Ag2Na2PaTe4 (space group No. 12) was studied in r2SCAN+rVV10, where its DOS-weighted average of E − E_VBM over occupied Te 5s states equals -11.23 eV, its n(Te 5p) per atom summed over filled states equals 4.7 and its DOS-weighted average of E − E_VBM over occupied Te 5p states equals -2.69 eV.
Within r2SCAN+rVV10, C10H8F2O2 (space group P-1) is found to have a volume of 8.7 A^3/atom. Measurements on C10H8F2O2 (P-1) find a volume of 9.37 Å³/atom (218 K, diffraction).
B2Cu3H3O15P3 (space group No. 9) was studied in DFT-r2SCAN, where its electron mass parallel to the a-axis equals 2.6 m_e.
Cr3Li3NiS8 (space group No. 166) was studied in DFT-HSE06, where its calculated minimum direct band gap equals 0.81 eV.